DFT results

Within GGA-PBEsol, Cr in #229 (remark: doubtful) is found to have a volume of 11.0 Å³/atom. As measured, Cr (Im-3m) has a volume of 11.99 Å³/atom (diffraction).

Within PET-OMat-S (machine-learned potential), InGaZnO4 in #160 is found to have a volume of 12.2 Å³/atom.

Bi2RuFeO6 in R3 (-3% biaxial strain in the (11-20) plane) was studied in GGA-PBEsol (remark: doubtful), where its spin polarisation near the Fermi level equals 18.08 %.

TaSi2CGe2 in P3m1 (-4.5% biaxial strain in the (0001) plane) was studied in GGA-PBE, where its strain normal to the (0001) plane equals 2.890 %.

Within GGA-PBE, GeSiO4 in Cmmm (-2% uniaxial strain along [100]) is found to have a longest distance from O to its first shell of neighbours of 1.945 Å and a mean transverse strain of 0.255 %.

MgZnHf2O6 in R3 was studied in MACE-MPA-0 (machine-learned potential), where its volume equals 11.8 Å³/atom.

Within HSE03, a 2D form of MgMnBr4 is found to have an electron affinity of 2.99 eV.

CuIr in #164 was studied in r²SCAN, where its density of states within about 0.2 eV of the Fermi level equals 0.763 states/eV per atom.

Within PBE+U, BaGdGa in #62 is found to have a volume of 33.6 Å³/atom.

Within r²SCAN, PbSi3 in #42 (remark: doubtful) is found to have a density of states within about 0.2 eV of the Fermi level of 0.042 states/eV per atom.

Within GGA-PBEsol, CsCl-type MnPd (uniaxial [001] strain of +2%, laterally clamped) is found to have a mean distance to the nearest neighbour of 2.659 Å, a shortest distance from Pd to its first shell of neighbours of 2.659 Å and a longest distance from Pd to its first shell of neighbours of 2.659 Å.

K2TiWO6 in R3m was studied in LDA+U, where its mean electron effective mass equals 1.03 m_e.